Calculated properties

| formula | symmetry | case | experiment | theory | remark | result |
|---|---|---|---|---|---|---|
| monoclinic strontium copper titanium selenide (Sr2Cu2TiSe5) | C2/m | - | - | MACE-MPA-0 (machine-learned potential) | - | enthalpy of formation -1.18 eV/atom |
| KCaBr3 | Cmcm | -0.75% biaxial strain in the (001) plane | - | HSE06 | - | lowest optical phonon frequency at Γ (imaginary shown as negative) 37.90 cm-1 |
| hexagonal Re2MoS4Se2 | P-6m2 | - | - | rVV10 | without LO-TO splitting | highest Γ-point phonon frequency 348 cm-1 |
| monoclinic Sr2Cd4AlInSi2 | C2 | under 1 GPa | - | r²SCAN | without LO-TO splitting | highest Γ-point phonon frequency 320 cm-1 |
| Ti2RuCu | P4/mmm | - | - | r²SCAN | - | in-plane ρλ product 10.03 10⁻¹⁶ Ω m²; ρ × λ parallel to the c axis 8.149 10⁻¹⁶ Ω m² |
| tetragonal intermetallic ZnCo3Al2 | P4/mmm | - | - | PET-OMat-S (machine-learned potential) | - | B0 170 GPa |
| LaCuO3 | R-3c | +1.2% uniaxial strain along [0001] | unstrained LaCuO3 (R-3c): volume 11.54 Å³/atom (diffraction) | mBEEF | - | mean atomic volume 11.7 Å3/atom |
| tetragonal magnesium yttrium platinum germanide (MgYPtGe2) | I-4m2 | - | - | HSE06 | - | lowest optical phonon frequency at Γ (imaginary shown as negative) 77.94 cm-1 |
| rhombohedral intermetallic BaZnInSn | R3m | - | - | PET-OMat-S (machine-learned potential) | - | B0 31 GPa |
| tetragonal intermetallic SrMg2PtCd | I4mm | constrained to the SrMg2PtIn lattice | - | r²SCAN | - | nearest-neighbor distance averaged over all atoms 2.840 Å; avg. NN distance at the Cd site (5 neighbors) 2.957 Å |
| tetragonal intermetallic Ir4Ni2AlIn5 | I4/mmm | - | - | r²SCAN | - | mean atomic volume 15.7 Å3/atom |
| Zr3Ti6C2N | C2/m | - | - | PBEsol | - | vL (polycrystal) 6.598 km s⁻¹; transverse wave speed cT in a polycrystalline solid 3.719 km s⁻¹; θD from elastic constants 497.5 K |